Computed values

When FeTi2Ga2 (P4/mbm) is calculated with LDA, the electronic DOS in a window of about ±0.2 eV centered on the Fermi energy is 0.612 states/eV per atom, the spin polarisation in the vicinity of the Fermi level is -0.66 % and the maximum spin magnetic moment on a single atom is 1.279 μB. When rhombohedral CdZn$_5$S$_4$Te$_2$ (R3, #146) is calculated with Stillinger-Weber (force field) (remark: without LO-TO splitting), the highest optical phonon frequency at Γ is 437 cm⁻¹. When GeIrF6 (P3) is calculated with MS-B86bl (remark: doubtful: it includes the strain energy of another functional's geometry), the energy relative to the ordered R$\bar{3}$ structure is -81.14 meV per atom. We ran PBEsol on orthorhombic Au$_3$Mg$_4$ (Immm, #71) (constrained to the Au$_3$Ag$_4$ lattice) and found that its computed energy band gap is 0.00 eV. When monoclinic Mg$_2$Cd$_3$ZnS$_6$ (P2/m, #10) (uniaxial [001] strain of -2%) is calculated with HSE06@PBE, the computed lowest direct band-gap energy E$_{dir}$ is 1.860 eV. When monoclinic Zn$_8$S$_6$TeSe (Pm, #6) is calculated with PET-OMAD-S (machine-learned potential), the enthalpy of formation is -0.72 eV atom⁻¹. When rhombohedral NiLa$_2$MnO$_6$ (R$\bar{3}$, #148) is calculated with HSE06, the maximum spin magnetic moment on a single atom is 2.820 μB. Experiment gives NiLa2MnO6 (double perovskite) an ordered moment of 3 μB (ceramic, for Mn, neutron diffraction). We ran OFR2 on orthorhombic TiPdGe (Pnma, #62) (external pressure of 20 GPa) and found that its electronic DOS in a window of about ±0.4 eV centered on the Fermi energy is 0.367 states/eV per atom. We ran PBEsol on tetragonal Pt$_5$GaAs (P4/mmm, #123) and found that its minimum optical phonon frequency ω$_{min}$ at the Γ point (imaginary modes negative) is 66.30 cm⁻¹. When monoclinic C$_3$H$_8$ClNO$_4$ (P2$_1$/c, #14) (external pressure of 2 GPa) is calculated with PBEsol+D3(BJ), the computed energy band gap is 6.57 eV. We ran PBEsol on hexagonal VCo$_7$ (P$\bar{6}$m2, #187) (remark: doubtful; without LO-TO splitting) and found that its highest optical phonon frequency at Γ is 296 cm⁻¹. We ran LDA on monoclinic Pt$_2$VS$_6$ (C2/m, #12) and found that its computed energy band gap is 0.00 eV. We ran HSE06 on Cs2ThCl6 (Fm-3m) and found that its ρ$_{calc}$ is 3.535 g/cm³, its avg. NN distance r$_{NN}$ is 2.947 angstrom, its cell parameter a is 11.01 angstrom and its avg. 1NN shell distance (Cl site) is 2.677 angstrom. We ran PBEsol on Ti3MnFe2 (P4/mmm) and found that its K$_0$ is 205 GPa. We ran LDA on trigonal Mo$_2$C (P$\bar{3}$1m, #162) and found that its electronic DOS in a window of about ±0.2 eV centered on the Fermi energy is 0.662 states/eV per atom. We ran optB88-vdW on monoclinic CoNiSn$_2$ (P2$_1$/m, #11) and found that its electronic DOS in a window of about ±0.2 eV centered on the Fermi energy is 0.616 states/eV per atom. When tetragonal TiSe$_2$ (P4$_2$/mnm, #136) is calculated with HSE06, the computed energy band gap is 0.00 eV. In the lab, TiSe2 (1T, normal (undistorted) phase, P-3m1) shows a band gap of 0.08 eV (single crystal, ARPES). When tetragonal V$_3$PdCu (I4mm, #107) is calculated with PET-OMat-S (machine-learned potential), the minimum optical phonon frequency ω$_{min}$ at the Γ point (imaginary modes negative) is 125.0 cm⁻¹. When orthorhombic Pb$_2$SnS$_3$ (Pmmn, #59) (under biaxial strain of -1% in the (001) plane) is calculated with HSE06, the d$_{max}$ from Pb to its first coordination shell is 3.329 angstrom and the perpendicular strain ε$_⊥$ along the (001) normal is 0.073 %. We ran PBEsol on trigonal CsCuIrCl$_6$ (P312, #149) and found that its cell volume per atom is 28.6 Å^3/atom. We ran optB88-vdW on Re2MoTe6 (C2/m) and found that its computed energy band gap is 0.00 eV. We ran PBEsol on rhombohedral InGa$_6$As$_7$ (R3m, #160) (under biaxial strain of -1.6% in the (0001) plane) (remark: doubtful: the gap is so narrow that the bands may be crossed or inverted) and found that its computed energy band gap is 0.02 eV. We ran r2SCAN on cubic LiScNiSi (F$\bar{4}$3m, #216) and found that its computed lowest direct band-gap energy E$_{dir}$ is 1.170 eV. When monoclinic Cd$_3$Sn$_2$Se$_2$Te$_3$ (C2/m, #12) is calculated with MACE-MPA-0 (machine-learned potential), the enthalpy of formation is -0.37 eV atom⁻¹.